{"compound": "vanadium monoboride (VB)", "space_group": "I4_1/amd", "method": "SCAN+rVV10", "volume [Å³ per atom]": 8.9, "measured": "VB (Cmcm): volume 9.16 Å³/atom (295 K, diffraction)"}
{"compound": "anti-CdI2-type dititanium oxide", "system": "+1% axial strain in the [1-100] direction", "method": "HISS", "volume [Å³ per atom]": 11.8}
{"compound": "ordered Ba0.5Sr0.5SeO3", "space_group": "R-3", "method": "r2SCAN+D4", "formation energy [eV per atom]": -2.00}
{"compound": "BaCdSe2", "space_group": "P63/mmc", "method": "PBEsol", "formation energy [eV per atom]": -1.20}
{"compound": "rhombohedral S", "space_group": "R-3", "system": "at 2 GPa", "method": "HSE06+D3", "lowest optical phonon at the zone centre (negative if imaginary) [cm⁻¹]": 99.53}
{"compound": "ordered Ca2MgS0.5Se2.5", "space_group": "C2/m", "method": "PBEsol", "mean electronic relative permittivity": 6.012, "long-wavelength refractive index (mean over directions)": 2.452}
{"compound": "ordered W0.5Mo0.5S1.75Se0.25", "space_group": "P3m1", "system": "(0001) biaxial strain, ε = -1.5%", "method": "r2SCAN+D3(BJ)", "lowest optical phonon at the zone centre (negative if imaginary) [cm⁻¹]": 18.55}
{"compound": "Ag2CaGe2", "space_group": "I4/mmm", "method": "WC", "remark": "doubtful: it includes the strain energy of another functional's geometry", "formation energy [eV per atom]": -0.35}